Simulation summary

With DFT (LDA), we obtain for Rb [Im-3m] a volume of 67.6 Å³ per atom. When Rb (Im-3m) is measured, the volume is 88.23 Å³/atom (77 K, diffraction).

Calculations on PtMn<sub>3</sub> [Pm-3m, #221] with DFT-PBEsol (remark: not the ground state) yield a volume of 11.6 Å³ per atom.

Calculations on Sb<sub>4</sub>TeSe [P-3m1, #164] with r2SCAN+D3(BJ) yield a volume of 29.4 Å³ per atom.

With SevenNet-l3i5 (machine-learned potential), we obtain for Ti<sub>2</sub>MgS<sub>4</sub> [Fd-3m, #227] (9 GPa) a volume of 18.1 Å³ per atom.

With DFT-PBE, we obtain for hexagonal GaN (3 GPa) a volume of 11.6 Å³ per atom. Measurements on GaN (P63mc) at ambient pressure find a volume of 11.52 Å³/atom (diffraction).

Calculations on CuGaSSe [Cc, #9] (2 GPa) with DFT-PBEsol yield a volume of 19.4 Å³ per atom.

Calculations on Li2CuBi [Fm-3m] with RPBE yield a volume of 18.2 Å³ per atom.

Calculations on rutile NiF<sub>2</sub> (+0.8% uniaxial strain parallel to [110]) with DFT-PBEsol yield a volume of 11.0 Å³ per atom. When unstrained NiF2 (P42/mnm) is measured, the volume is 11.11 Å³/atom (diffraction).

Calculations on NbZrCN [R3m] (at 10 GPa) with DFT-PBE yield a volume of 11.4 Å³ per atom.

With DFT-PBEsol, we obtain for Hg<sub>2</sub>Zn<sub>5</sub>S<sub>6</sub>Te [R3m, #160] ((0001) biaxial strain, ε = +2%) a volume of 22.6 Å³ per atom.

With PET-MAD-S 1.6+D3(BJ) (machine-learned potential), we obtain for beta-Y<sub>2</sub>Si<sub>2</sub>O<sub>7</sub> a volume of 12.9 Å³ per atom. Measurements on Y2Si2O7 (C2/m) find a volume of 12.92 Å³/atom (280 K, diffraction).

Calculations on SrRuO<sub>3</sub> [Imma, #74] with DFT-PBEsol yield a volume of 11.9 Å³ per atom. Experimentally, SrRuO3 (Pnma) has a volume of 12.08 Å³/atom (diffraction).

Calculations on B1 NaF (4 GPa) with DFT-PBEsol yield a volume of 11.7 Å³ per atom. Experimentally, NaF (Fm-3m) at ambient pressure has a volume of 12.49 Å³/atom (341 K, diffraction).

Calculations on Y<sub>3</sub>Sc<sub>2</sub>BN<sub>6</sub> [P2/m, #10] with DFT-PBEsol yield a volume of 12.4 Å³ per atom.

With DFT-PBE, we obtain for fluorite-type SnO2 [Fm-3m] a volume of 11.4 Å³ per atom. Experiment gives SnO2 (P42/mnm) a volume of 11.92 Å³/atom (diffraction).

Calculations on NaTaS3 [R3m] (at 2 GPa) with MACE-MPA-0 (machine-learned potential) yield a volume of 22.4 Å³ per atom.

With DFT-PBE, we obtain for Ti3TlC [Pm-3m] a volume of 15.4 Å³ per atom.

Calculations on body-centered cubic W with PET-OMAD-S (machine-learned potential) yield a volume of 15.7 Å³ per atom. Experimentally, it has a volume of 15.85 Å³/atom (diffraction).

Calculations on Cu<sub>6</sub>AlSn [Pmm2, #25] with DFT-PBEsol yield a volume of 12.9 Å³ per atom.

With DFT-PBE, we obtain for Mg<sub>2</sub>SSe [R-3m, #166] a volume of 19.3 Å³ per atom.

With DFT-PBE, we obtain for MgZn<sub>2</sub>O<sub>3</sub> [Cm, #8] ((001) biaxial strain, ε = -1%) a volume of 12.2 Å³ per atom.

Calculations on IrRu<sub>3</sub>Si<sub>4</sub> [Pm, #6] with DFT-PBEsol yield a volume of 13.4 Å³ per atom.

With GFN1-xTB (tight binding), we obtain for In<sub>3</sub>P<sub>2</sub>As [Imm2, #44] a volume of 27.0 Å³ per atom.

With rigid-ion Morse (force field), we obtain for Li8GeO6 [P63cm] a volume of 9.6 Å³ per atom. Measurements on it find a volume of 9.37 Å³/atom (diffraction).

Calculations on ScAlIn<sub>2</sub>O<sub>6</sub> [R3, #146] (-1.5% uniaxial strain parallel to [0001]) with DFT-PBEsol yield a volume of 11.1 Å³ per atom.

With PET-OMat-S (machine-learned potential), we obtain for tetragonal GeO<sub>2</sub> a volume of 9.8 Å³ per atom. As measured, GeO2 (P42/mnm) has a volume of 9.20 Å³/atom (diffraction).

With DFT (LDA), we obtain for NaFeO<sub>2</sub> [R-3m, #166] (alternating spin-up and spin-down (11-20) planes) a volume of 9.0 Å³ per atom. Experimentally, NaFeO2 (Pna21) has a volume of 13.60 Å³/atom (diffraction).

With MACE-MPA-0 (machine-learned potential), we obtain for Ba<sub>3</sub>HfNb<sub>2</sub>O<sub>9</sub> [P4/mmm, #123] a volume of 14.5 Å³ per atom.

Calculations on InSc<sub>3</sub>N<sub>4</sub> [P-6m2, #187] with r2SCAN+D3(BJ) yield a volume of 13.6 Å³ per atom.

With DFT-r2SCAN, we obtain for TiSnS<sub>4</sub> [I-4, #82] (+3% uniaxial strain parallel to [001]) a volume of 26.9 Å³ per atom.

Calculations on Zn<sub>5</sub>S<sub>3</sub>Se<sub>2</sub> [R3m, #160] (+2.4% uniaxial strain parallel to [1-100]) with PET-OMat-S (machine-learned potential) yield a volume of 21.8 Å³ per atom.

With DFT-PBEsol, we obtain for Mn<sub>2</sub>PtNi<sub>5</sub> [Pmmm, #47] (-1% uniaxial strain parallel to [100]) a volume of 11.4 Å³ per atom.